revTPSS gives Hf4RuAg3 (P4/mmm) an electronic DOS in a window of about ±0.2 eV centered on the Fermi energy of 0.897 states/eV per atom.

DFT-LDA predicts that HfTi2Cr2N5 (R3m) (-3.6% biaxial strain in the (10-10) plane) has an electronic DOS in a window of about ±0.2 eV centered on the Fermi energy of 0.482 states/eV per atom, a spin polarisation of the electronic states near the Fermi level of 11.37 % and a maximum site-projected spin moment of 1.966 μ_B.

MVS gives Hf2W7 (P-3m1) (under biaxial strain of -1% in the (0001) plane) an electronic DOS in a window of about ±0.2 eV centered on the Fermi energy of 0.749 states/eV per atom.

r²SCAN gives WAgCoCu (F-43m) (remark: doubtful) an electronic DOS in a window of about ±0.2 eV centered on the Fermi energy of 0.599 states/eV per atom and a maximum site-projected spin moment of 1.712 μ_B.

GGA-PBEsol predicts that Hf3Au5 (P4/mmm) has an electronic DOS in a window of about ±0.2 eV centered on the Fermi energy of 0.536 states/eV per atom.

SCAN predicts that SrPdNiBiSb (P4/nmm) has an electronic DOS in a window of about ±0.2 eV centered on the Fermi energy of 0.512 states/eV per atom.

r²SCAN predicts that Ba4N4ClF (C2) has an electronic DOS in a window of about ±0.2 eV centered on the Fermi energy of 0.417 states/eV per atom.

TM predicts that HfNi4Au (F-43m) has an electronic DOS in a window of about ±0.2 eV centered on the Fermi energy of 0.624 states/eV per atom.

optB88-vdW gives Ta4VMn5 (P4/mmm) (-1% biaxial strain in the (001) plane) an electronic DOS in a window of about ±0.2 eV centered on the Fermi energy of 0.292 states/eV per atom.

PBEsol+SOC predicts that PrCoSi (P4/nmm) has an electronic DOS in a window of about ±0.2 eV centered on the Fermi energy of 2.263 states/eV per atom, a maximum site-projected spin moment of 1.880 μ_B and a largest absolute orbital contribution to an atom's magnetic moment of 1.363 μ_B.

r²SCAN predicts that TaSi2 (C2/m) (-3% uniaxial strain along [001], other dimensions held) has an electronic DOS in a window of about ±0.2 eV centered on the Fermi energy of 0.530 states/eV per atom, an elastic strain energy of 11.97 meV atom⁻¹ and a uniaxial stress σ (positive in tension) of -8.037 GPa.

vdW-DF-C09 gives Zn4SnS5 (R-3m) an electronic DOS in a window of about ±0.2 eV centered on the Fermi energy of 0.112 states/eV per atom.

vdW-DF-cx predicts that ScOs2 (Fd-3m) has an electronic DOS in a window of about ±0.2 eV centered on the Fermi energy of 0.984 states/eV per atom.

HSE03 predicts that Ru3Ni (Imm2) has an electronic DOS in a window of about ±0.2 eV centered on the Fermi energy of 0.736 states/eV per atom, a Fermi velocity averaged over the Fermi surface of 4.618 10⁵ m/s, a G_VRH of 151.2 GPa, a Young's modulus (Voigt–Reuss–Hill average) of 391.8 GPa, a ν_VRH of 0.295 and a speed of sound (longitudinal, polycrystalline) of 6.622 km s⁻¹.

r²SCAN predicts that Ni2AuAl (F-43m) (on the lattice of Ni2AuSn) has an electronic DOS in a window of about ±0.2 eV centered on the Fermi energy of 0.705 states/eV per atom, a Fermi velocity averaged over the Fermi surface of 4.823 10⁵ m/s and a maximum site-projected spin moment of 0.001 μ_B.

r²SCAN gives NbMoNi2Co4 (Cmmm) an electronic DOS in a window of about ±0.2 eV centered on the Fermi energy of 0.668 states/eV per atom, a spin polarisation of the electronic states near the Fermi level of -41.28 % and a maximum site-projected spin moment of 0.379 μ_B.

r²SCAN-L gives SbGa3P2As2 (R3m) an electronic DOS in a window of about ±0.2 eV centered on the Fermi energy of 0.353 states/eV per atom.

GGA-PBEsol gives Hf2B3C (Imm2) ([010] axis strained uniaxially by -2%) an electronic DOS in a window of about ±0.2 eV centered on the Fermi energy of 0.280 states/eV per atom, an elastic strain energy of 3.512 meV atom⁻¹ and a uniaxial stress σ (positive in tension) of -6.032 GPa.

HSE predicts that Ti3NbC2N2 (R3m) ([11-20] axis strained uniaxially by -1.5%) has an electronic DOS in a window of about ±0.2 eV centered on the Fermi energy of 0.283 states/eV per atom, an elastic strain energy of 3.478 meV atom⁻¹ and a uniaxial stress σ (positive in tension) of -7.666 GPa.

GGA-PBEsol gives Fe4NiGa2 (R-3m) (+1.5% biaxial strain in the (0001) plane) an electronic DOS in a window of about ±0.2 eV centered on the Fermi energy of 0.514 states/eV per atom, a spin polarisation of the electronic states near the Fermi level of 3.71 %, a maximum site-projected spin moment of 2.197 μ_B and a mean in-plane stress (negative in compression) of 6.114 GPa.

Experimentally, unstrained MnCo2Ge (Fm-3m) has an ordered moment of 3.25 μB (for Mn, XMCD). PBEsol+SOC gives full-Heusler MnCo2Ge (under biaxial strain of +1.5% in the (001) plane) an electronic DOS in a window of about ±0.2 eV centered on the Fermi energy of 0.320 states/eV per atom, a maximum site-projected spin moment of 3.008 μ_B and a largest absolute orbital contribution to an atom's magnetic moment of 0.029 μ_B.

WC gives Sr2RuAlS6 (Fm-3m) an electronic DOS in a window of about ±0.2 eV centered on the Fermi energy of 0.969 states/eV per atom.

rSCAN predicts that Sr2Os4GeP3 (Amm2) has an electronic DOS in a window of about ±0.2 eV centered on the Fermi energy of 0.377 states/eV per atom.

GGA-PBEsol gives Rh2Pd2SbAs (P4mm) ([110] axis strained uniaxially by -1%) an electronic DOS in a window of about ±0.2 eV centered on the Fermi energy of 0.154 states/eV per atom, an elastic strain energy of 0.987 meV atom⁻¹ and a uniaxial stress σ (positive in tension) of -1.982 GPa.

r²SCAN predicts that ScZr2As (Cmcm) has an electronic DOS in a window of about ±0.2 eV centered on the Fermi energy of 0.933 states/eV per atom, a G_VRH of 53.44 GPa, a Young's modulus (Voigt–Reuss–Hill average) of 136.2 GPa, a ν_VRH of 0.275, a speed of sound (longitudinal, polycrystalline) of 5.370 km s⁻¹ and a transverse sound velocity vt of the polycrystalline aggregate of 2.993 km s⁻¹.

r²SCAN+rVV10 gives ScBN2 (Pmma) (in the unit cell of AlBN2) an electronic DOS in a window of about ±0.2 eV centered on the Fermi energy of 0.148 states/eV per atom.

GGA-PBEsol gives TiNb4 (I4/m) (external pressure of 3 GPa) an electronic DOS in a window of about ±0.2 eV centered on the Fermi energy of 1.549 states/eV per atom.

TASK gives Mg2HfBiO6 (R3) (under biaxial strain of +1.2% in the (0001) plane) an electronic DOS in a window of about ±0.2 eV centered on the Fermi energy of 0.484 states/eV per atom.

optB86b-vdW predicts that SnTa2Te5Se (Cm) has an electronic DOS in a window of about ±0.2 eV centered on the Fermi energy of 0.441 states/eV per atom.

rev-vdW-DF2 gives In2B2Sb3As (P3m1) an electronic DOS in a window of about ±0.2 eV centered on the Fermi energy of 0.202 states/eV per atom.

SCAN predicts that TaCo2Ga (P4/mmm) has an electronic DOS in a window of about ±0.2 eV centered on the Fermi energy of 0.371 states/eV per atom, a Fermi velocity averaged over the Fermi surface of 3.802 10⁵ m/s, a spin polarisation of the electronic states near the Fermi level of 90.24 % and a maximum site-projected spin moment of 1.174 μ_B.

r²SCAN predicts that RuCoNi (P3m1) has an electronic DOS in a window of about ±0.2 eV centered on the Fermi energy of 0.954 states/eV per atom, a spin polarisation of the electronic states near the Fermi level of -42.67 %, a G_VRH of 114.5 GPa, a Young's modulus (Voigt–Reuss–Hill average) of 296.9 GPa, a C11 of 420.6 GPa and a C12 of 180.8 GPa.